Calculated properties

Calculations on LaTeCl (P4/nmm) (ε_[110] = -1.2%, uniaxial) with PBEsol yield a directionally averaged hole effective mass (harmonic mean) of 0.470 m₀, an E_strain of 1.358 meV/atom and a tension-positive uniaxial stress of -1.291 GPa. With PBEsol, we obtain for hexagonal-diamond Ge (P = 3 GPa) a wavenumber of the lowest-lying optical phonon at the Brillouin zone centre (negative if imaginary) of 44.85 1/cm. Calculations on Cu₂AlGaO₄ (P-3m1) with PBEsol yield an E_form of -1.74 eV/atom. With PET-OMat-S (machine-learned potential), we obtain for AsTe (Fm-3m) ((111) biaxial strain, ε = +1%) an E_strain of 0.585 meV/atom and an average in-plane stress (tensile positive) of 0.393 GPa. With PET-MAD-S 1.6 (machine-learned potential), we obtain for SrGaAl₂Si (P-3m1) (ε_[1-100] = +2%, uniaxial) a cell volume per atom of 23.4 A^3/atom. Calculations on K₂NiGaAs₂ (Cmce) with PBE yield an E_form of -0.33 eV/atom. With revPBE+D3(BJ), we obtain for wurtzite AlAs ((0001) biaxial strain, ε = +3%) a cell volume per atom of 23.2 A^3/atom. Measurements on unstrained AlAs (F-43m) find a volume of 22.67 Å³/atom (diffraction). With PBE, we obtain for CuAuNiGa (F-43m) an E_form of -0.11 eV/atom. With PBEsol, we obtain for Li₂SrSiO₄ (P3₁21) (P = 15 GPa) a dilatation ΔV/V of -11.33 %. Calculations on MnNi₃ (P-6m2) with PBE yield an electronic density of states near the Fermi level (within about 0.2 eV) of 1.962 states/eV per atom, a mean carrier speed at the Fermi energy of 1.993 10⁵ m/s and a maximum site-projected spin moment of 0.001 μ_B. Experiment gives MnNi3 (Cu3Au type, ordered, Pm-3m) an ordered moment of 3.18 μB (for Mn, 298 K, neutron diffraction). With mBJ, we obtain for PbBiFeTiO₆ (Imm2) ((001) biaxial strain, ε = +3%) a maximum site-projected spin moment of 4.058 μ_B. Calculations on KLiTe (P4/nmm) (-1.5% biaxial strain in the (001) plane) with PBEsol yield a static εr of 8.2.